Computed values

Formula & Symmetry & System & Method & Average volume per atom [Å3/atom] & expt. \\
\hline
ordered AlTa0.5Nb0.5O4 & Cm & +3.6% isotropic strain within the (001) plane & PET-MAD-S 1.6 (machine-learned potential) & 12 & - \\
Ag2CoSn & Fm-3m & - & SevenNet-0 (machine-learned potential) & 18 & - \\
ordered AlP0.2As0.8 & Cm & - & GFN1-xTB (tight binding) & 22 & - \\
Mn4PtNi5 & P4/mmm & - & DFT (PBE) & 13 & - \\
CdGa9 & Amm2 & at 2.5 GPa & DFT (LDA) & 17 & - \\
ordered PbHf0.5Zr0.5O3 & R3m & +2.4% isotropic strain within the (11-20) plane & DFT (PBE) & 15 & - \\
TiV & I41/amd & - & DFT (PBEsol) & 15 & - \\
NbRu3O8 & R-3 & -2.4% uniaxial strain along [1-100] & MACE-MPA-0 (machine-learned potential) & 10 & - \\
tetragonal CsPbI3 & - & +2% isotropic strain within the (001) plane & DFT (PBE) & 52 & unstrained CsPbI3 (Pnma): volume = 44.51 Å³/atom (295 K, diffraction) \\
CSi3 & P3m1 & - & GFN1-xTB (tight binding) & 16 & - \\
SiGeO4 & P21 & - & DFT (PBEsol) & 16 & - \\
rock-salt LiI & - & at 1 GPa & PET-OMat-S (machine-learned potential) & 26 & LiI (Fm-3m) at ambient pressure: volume = 27.00 Å³/atom (diffraction) \\
Pt3Ni4 & C2/m & magnetic moments reversed on every other (010) plane & DFT (PBE) & 13 & - \\
WMoS4 & Pm & - & PBE+D3(BJ) & 17 & - \\
lonsdaleite (C) & P63/mmc & at 8 GPa & GFN1-xTB (tight binding) & 5 & C (P63/mmc) at ambient pressure: volume = 5.66 Å³/atom (diffraction) \\
AlB3As4 & P-43m & -3% isotropic strain within the (001) plane & RPBE+D3 & 16 & - \\
ordered BaZr0.5Ti0.5O3 & P4/mmm & -1.6% isotropic strain within the (110) plane & rigid-ion Morse (force field) & 14 & - \\
fluorite-type SrCl2 & Fm-3m & - & CHGNet 0.3.0+D3(BJ) (machine-learned potential) & 28 & volume = 28.30 Å³/atom (diffraction) \\
MgIn3 & Pm-3m & - & MACE-MPA-0 (machine-learned potential) & 25 & - \\
ordered Mg0.5Cd0.5Te & R3m & - & optB88-vdW & 35 & - \\
ordered Hg0.5Zn0.5Se & P3m1 & - & MACE-MPA-0 (machine-learned potential) & 27 & - \\
A-site-ordered perovskite CaMn3V4O12 & - & - & DFT (PBE) & 10 & - \\
Ti2ZrS3Se3 & P3m1 & +4.5% uniaxial strain along [1-100] & rev-vdW-DF2 & 22 & - \\
ZrVN2 & R-3m & - & DFT (PBEsol) & 10 & - \\